DFT results

Task: estimate the PBEsol result for the (010) surface of α-V2O5 in Pmmn (5.8 Å film).
Answer: surface energy 0.71 J/m2

Task: estimate the r2SCAN result for ordered MoSe0.5Te1.5 in P21/m (remark: doubtful: it includes the strain energy of another functional's geometry).
Answer: formation energy -0.41 eV/atom

Q: What does PBE give for the (001) surface of BiAsO4 in I41/a (8.9 Å film)?
A: The mean distance to the nearest neighbour is 1.853 Å, the distance between the film's outermost nuclei is 7.728 Å and the shortest distance between two atoms is 1.715 Å.

Task: estimate the r2SCAN result for a neutral O vacancy in MnO in R-3m (28-atom cell).
Answer: net spin moment of the cell 0.000 μB and largest spin moment on one atom 4.435 μB

Q: What does MS2 give for a neutral Li interstitial in hexagonal diamond Si in P63/mmc (48-atom cell, from the pure elements) (remark: doubtful: it includes the strain energy of another functional's geometry)?
A: The formation energy is 0.62 eV.

Task: estimate the PBEsol result for B-Nb2O5.
Answer: formation energy -2.71 eV/atom
In experiments on Nb2O5 (phase not stated), the formation enthalpy is -1903.3 kJ/mol.

Q: What does SCAN give for Ge2Sb2Te5 in Cm?
A: The theoretical band gap is 0.00 eV.
As measured, Ge2Sb2Te5 (amorphous) has an optical gap of 0.7 eV (Tauc gap, r = 2, approximate, Tauc plot).

Q: What does LDA give for a sheet of r-BN in R3m (2 layers)?
A: The mean electron effective mass is 0.50 m_e.

Q: What does PBE+D2 give for Si4Ge3C in P-43m?
A: The volume is 17.8 Å³/atom.

Q: What does PET-MAD-S 1.6+D3(BJ) (machine-learned potential) give for a two-dimensional crystal of WSTe in P63mc (2L)?
A: The cleavage energy is 0.51 J/m2.

Q: What does PET-MAD-S 1.6 (machine-learned potential) give for neutral N_i in ScTi3N4 in Pm-3m (32-site supercell, all Δμ = 0 relative to the elemental phases)?
A: The formation energy is 3.68 eV.

Task: estimate the PBE result for Cd substituting for In (site 4 of 6) in In3As2Sb in Cm (16.7% Cd).
Answer: lattice constant a 23.47 Å, lattice constant b 4.419 Å, lattice constant c 7.754 Å, mean distance from the doped site to its 4 nearest neighbours 2.725 Å and change in volume per atom -0.885 %

Task: estimate the PBEsol result for a neutral Sn vacancy in TiSnO4 in Pmn21 (24-atom cell, from the pure elements).
Answer: formation energy 11.48 eV

Task: estimate the r2SCAN result for Mo_Ti (site 2 of 2) in ordered Zr0.2Ti0.8N in C2/m (1 in every 12 substituted).
Answer: density of states within about 0.4 eV of the Fermi level 0.391 states/eV per atom

Task: estimate the rev-vdW-DF2 result for AgCrP2Se6 in C2.
Answer: volume 23.2 Å³/atom

Q: What does PBEsol give for neutral V_S in Co3Sn2S2 in R-3m (28-atom simulation cell)?
A: The mean outward shift of the defect site's first shell of neighbours is -0.029 Å and the largest shift of a host atom is 0.135 Å.

Q: What does PBEsol give for Sb_Si in thortveitite (Sc2Si2O7) (1 in every 6 substituted) (remark: doubtful: it includes the strain energy of another functional's geometry)?
A: The substitution energy is 6.80 eV.

Q: What does PW91 give for Ge_P (next to 4 In) in ordered In0.8Al0.2P in I-4 (1 in every 15 substituted)?
A: The theoretical widest gap near the Fermi level is 0.918 eV and the theoretical gap between filled and empty levels is 0.000 eV.
Measurements on In0.8Al0.2P (P63mc) find a band gap of 1.8 eV (nanostructure, 300 K, broad cathodoluminescence peak assigned to the shell).

Task: estimate the PET-OMAD-S (machine-learned potential) result for SnSi2Ge3C6 in Cm.
Answer: bulk modulus 178 GPa

Q: What does MACE-MPA-0 (machine-learned potential) give for neutral V_Rb in RbMgBO3 in P63/mmc (36-site supercell, all Δμ = 0 relative to the elemental phases)?
A: The formation energy is 2.21 eV.

Q: What does LDA give for NaLiGa2Te4 in I-4 (remark: doubtful)?
A: The mean electron effective mass is 0.21 m_e.

Q: What does LDA give for a two-dimensional crystal of ordered SnS0.5Se0.5 in Pmc21 (3L)?
A: The hole mass (harmonic mean over directions) is 0.227 m_e.

Task: estimate the LDA result for a (0001) film of Si3N4 (about 7 Å thick).
Answer: ionization energy 6.05 eV

Task: estimate the PBE result for neutral Ga_P in Ga4N2PAs in P3m1 (32-site supercell, all Δμ = 0 relative to the elemental phases).
Answer: formation energy 1.72 eV